Computed values

With AM05, we obtain for rock salt vanadium(IV) carbide (Fm-3m, #225) a V/N of 8.8 A^3/atom. Experiment gives VC (Fm-3m) a volume of 9.14 Å³/atom (diffraction).
With PBE, we obtain for orthorhombic Sn2Zn3Ni3 (Pmm2, #25) (-2% uniaxial strain along [001]) a V/N of 15.1 A^3/atom.